Simulation summary

Formula  Space group  Method  Volume [Å³/atom]  experiment
ZrNCl  R-3m  optB88-vdW  17.5  volume 17.29 Å³/atom (diffraction)
orthorhombic K-Bi-Pb compound KBiPb  #74  PBEsol  34.9  -
tetragonal Si<sub>2</sub>GeC  #115  SevenNet-l3i5 (machine-learned potential)  15.5  -
orthorhombic cadmium magnesium zinc oxide (CdMgZn<sub>2</sub>O<sub>4</sub>)  #38  PBEsol  13.5  -
C54-titanium disilicide  -  PET-OMAD-S (machine-learned potential)  13.8  volume 14.14 Å³/atom (diffraction)
trigonal Ca<sub>3</sub>Zn<sub>6</sub>As<sub>3</sub>Bi<sub>2</sub>P  #157  PET-OMat-S (machine-learned potential)  23.3  -
orthorhombic MoReS<sub>2</sub>Te<sub>2</sub>  #44  MACE-MPA-0 (machine-learned potential)  22.2  -
WC-type niobium mononitride  #187  PBEsol  10.7  volume 10.44 Å³/atom (diffraction)
hexagonal NdMn<sub>6</sub>SiGe<sub>5</sub>  #187  MACE-MPA-0 (machine-learned potential)  14.8  -
trigonal lanthanum yttrium sulfide  #156  PBEsol  24.0  -
2H-lead(II) iodide  -  SevenNet-l3i5+D3(BJ) (machine-learned potential)  42.0  volume 41.79 Å³/atom (diffraction)
V2NbB3  P-3m1  r2SCAN  10.6  -
monoclinic TiNbGe<sub>2</sub>Si<sub>2</sub>  #5  SevenNet-0 (machine-learned potential)  15.5  -
monoclinic TaPO<sub>5</sub>  #12  PBE+U  13.1  TaPO5 (P21/c): volume 14.08 Å³/atom (diffraction)
orthorhombic GeSi<sub>3</sub>O<sub>8</sub>  #71  PBE  8.5  -
orthorhombic FeSeS  #31  MACE-MPA-0 (machine-learned potential)  14.8  -